First-principles data

| compound | space group | system | functional | remark | result | experiment |
|---|---|---|---|---|---|---|
| Mn2Fe2Co | C2/m | (110) surface, 11.1 Å film | optB86b-vdW | - | density of states within about 0.2 eV of the Fermi level 1.478 states/eV per atom; spin polarisation near the Fermi level 13.27 %; largest spin moment on one atom 2.492 μB | - |
| rhombohedral NaYS2 (sodium yttrium sulfide) | R-3m | (11-20) face, t_film = 8.0 Å | BLYP | - | electron affinity 2.14 eV | - |
| orthorhombic AuCuO | Cmme | - | DFT-PBEsol | - | lattice constant a 6.065 Å; lattice constant b 6.902 Å; lattice constant c 4.246 Å | - |
| hexagonal YSeH | P-6m2 | neutral yttrium monovacancy (V_Y), cell size N_atoms = 24 | DFT-HSE06 | - | theoretical widest gap near the Fermi level 2.048 eV; theoretical gap between filled and empty levels 0.000 eV | - |
| zinc blende boron arsenide(110) | - | t_film = 8.4 Å | LAK | - | theoretical smallest direct gap 1.690 eV | bulk BAs (F-43m): smallest direct gap 4.12 eV (298 K, ellipsometry) |
| monoclinic InGa2P2As(010) | Cm | t_film = 6.0 Å | vdW-DF | - | electron affinity 4.64 eV | - |
| tetragonal AgGaTe2 (silver gallium telluride) | I-42d | - | PBE+D3 | - | formation energy -0.27 eV per atom | formation enthalpy -140.2 kJ/mol |
| Mo3WSe2Te6 | - | free-standing 2D crystal | MACE-MPA-0 (machine-learned potential) | - | energy of mixing from W2SeTe3 and Mo2SeTe3 as such sheets 5.122 meV/atom | - |
| trigonal ordered Sn0.25Si0.75(11-20) | P3m1 | hydrogen-terminated film, 4.1 Å thick | PET-OMAD-S (machine-learned potential) | - | surface energy relative to the bulk and H2 molecules 0.154 J/m² | - |
| tetragonal ordered Ca2Si0.5Ge0.5 | P4/mmm | - | DFT-PBE | - | theoretical widest gap near the Fermi level 0.811 eV; theoretical gap between filled and empty levels 0.811 eV | - |
| hexagonal MoC (molybdenum monocarbide) | P63/mmc | antimony-on-molybdenum substitution (Sb_Mo), 1-in-18 replacement | DFT-PBEsol | - | lattice constant a 2.908 Å; lattice constant c 5.675 Å; mean distance from the doped site to its 6 nearest neighbours 2.286 Å; change in volume per atom 1.432 % | - |
| monoclinic YSc3InN5 | Cm | neutral scandium monovacancy (V_Sc) (site 3 of 3), 30-atom supercell, referenced to the pure elements | DFT (LDA) | - | formation energy 9.58 eV | - |
| alpha-titanium sesquioxide(0001) | - | t_film = 4.7 Å | DFT (LDA) | - | density of states within about 0.2 eV of the Fermi level 0.652 states/eV per atom | - |
| orthorhombic CaBi2 | Cmcm | - | AM05 | - | volume 30.5 Å³ per atom | volume 30.82 Å³/atom (diffraction) |
| ScIn2AlN4 | Cmmm | - | DFT-PBE | - | volume 11.7 Å³ per atom | - |
| CuPt-ordered In0.5Ga0.5P(11-20) | R3m | t_film = 8.0 Å | PBEsol+D3(BJ) | - | ionization potential 5.34 eV | - |
| RuNiGe2 | P21 | - | MACE-MPA-0 (machine-learned potential) | without LO-TO splitting | highest zone-center phonon frequency 250 cm⁻¹ | - |
| tetragonal BaZnSbF | P4/nmm | indium-on-zinc substitution (In_Zn), 1-in-8 replacement | DFT-PBE | - | substitution energy 0.35 eV | - |
| monoclinic CdSn5O6 | Pm | free-standing 2D crystal, 2-layer slab | PBE+D3(BJ) | doubtful | electron affinity 4.31 eV | - |
| rhombohedral ordered ZnS0.6Se0.4(11-20) | R3m | t_film = 7.9 Å | Stillinger-Weber (force field) | - | surface energy 1.07 J/m² | - |
| monoclinic HfSnSe2Te2 | Pm | - | PBE+D3(BJ) | - | lattice constant a 6.452 Å; lattice constant b 3.793 Å; lattice constant c 6.963 Å; density 6.923 g/cm³; mean distance to the nearest neighbour 2.744 Å; β of the conventional cell 90.59 ° | - |
| orthorhombic Ga2NP(100) | Pmn21 | t_film = 5.2 Å | PBE+D4 | - | ionization potential 5.58 eV | - |
| orthorhombic InSb (indium(III) antimonide) | Pmmn | (010) face, t_film = 15.2 Å | optB86b-vdW | - | density of states within about 0.2 eV of the Fermi level 0.551 states/eV per atom | - |
| rhombohedral MgCaO2 | R-3m | neutral oxygen monovacancy (V_O), 28-atom supercell, referenced to the pure elements | DFT-PBEsol | - | formation energy 6.77 eV | - |